Mg₂Si (space group Fm3̄m, No. 225) was studied in DFT-r2SCAN, where its energy of formation equals -0.20 eV per atom. When it is measured, the formation enthalpy is -67 kJ/mol, or -0.23 eV/atom. Within DFT-HSE06, KInSe2 (space group I-42d) is found to have an energy of formation of -1.01 eV per atom. HfSe₅ (space group Cmcm, No. 63) was studied in vdW-DF3-opt2, where its energy of formation equals -0.67 eV per atom. Within r2SCAN+rVV10, C₂H₆PONSCl₂ (space group P1̄, No. 2) is found to have an energy of formation of -0.37 eV per atom. Sc₂TeS₂ (space group Immm, No. 71) was studied in DFT-r2SCAN, where its energy of formation equals -1.93 eV per atom. antifluorite Rh₂P was studied in DFT-r2SCAN, where its energy of formation equals -0.84 eV per atom. Within r2SCAN+rVV10, CdSnSbP (space group Cc, No. 9) is found to have an energy of formation of -0.09 eV per atom. K₂LiInAs₂ (space group Cmce, No. 64) was studied in r2SCAN+rVV10, where its energy of formation equals -0.72 eV per atom. Within DFT-r2SCAN, Sr₃Al₂N₄ (space group Pnna, No. 52) is found to have an energy of formation of -1.21 eV per atom. Ti₃GeO₈ (space group C222, No. 21) was studied in DFT-r2SCAN, where its energy of formation equals -2.92 eV per atom. VGe2 (space group P6222) was studied in DFT-r2SCAN, where its energy of formation equals -0.13 eV per atom. Within DFT-r2SCAN, Na₃V₃O₈ (space group P3̄m1, No. 164) is found to have an energy of formation of -2.50 eV per atom. LiSrN (space group P42/mmc) was studied in DFT-r2SCAN, where its energy of formation equals -0.61 eV per atom. Within DFT-r2SCAN, Cs₂AgAlF₆ (space group R3̄m, No. 166) is found to have an energy of formation of -3.06 eV per atom. Within DFT-r2SCAN, Zr₃GeO₈ (space group I4̄2m, No. 121) is found to have an energy of formation of -3.27 eV per atom. Within DFT-r2SCAN, MnPtAl (space group P63/mmc) is found to have an energy of formation of -0.83 eV per atom.